When hexagonal LaSeF (space group #194) is calculated with hybrid DFT (HSE06), the computed band gap is 2.63 eV. As measured, it has a band gap of 2.81 eV (powder, diffuse reflectance).